1. tetragonal Cu2Te (#96): vdW-DF3-opt1 volume 19 Å³/atom
2. cubic BaSi2 (#212), (001) in-plane biaxial strain of +1.2%: HSE06 hybrid DFT volume 26 Å³/atom; vs measured: unstrained BaSi2 (P-3m1): volume 25.20 Å³/atom (diffraction)
3. tetragonal ZrAlC2 (#123): GGA-PBEsol volume 11 Å³/atom
4. MoIr (P4/mmm): r2SCAN meta-GGA volume 15 Å³/atom; vs measured: MoIr (Pmma): volume 14.64 Å³/atom (diffraction)
5. Mg2Sc6O (Fm-3m): MS0 volume 21 Å³/atom
6. rhombohedral YScN2 (#160): GGA-PBEsol volume 13 Å³/atom
7. Sr4PbTe4Se (Cm): SevenNet-l3i5 (machine-learned potential) volume 37 Å³/atom
8. rhombohedral Al5N2P3 (#160): HSE03 volume 16 Å³/atom
9. CdHOBr (P63mc), +4.5% biaxial strain in the (0001) plane: SevenNet-0+D3(BJ) (machine-learned potential) volume 17 Å³/atom
10. orthorhombic Ba2PtO4 (#55): r2SCAN meta-GGA volume 16 Å³/atom
11. Cu2In (Fd-3m): r2SCAN+rVV10 volume 14 Å³/atom
12. Al4N2PAs (I-4): r2SCAN+D3(BJ)-ATM+SOC volume 15 Å³/atom
13. tetragonal KRuO3 (#123): HSE06 hybrid DFT volume 11 Å³/atom
14. monoclinic Pb6S5 (#12), (001) in-plane biaxial strain of +1%: r2SCAN meta-GGA volume 28 Å³/atom
15. tetragonal AgSO4 (#82): vdW-DF-cx+U volume 13 Å³/atom
16. cubic ScNi4Cu (#216): r2SCAN meta-GGA volume 12 Å³/atom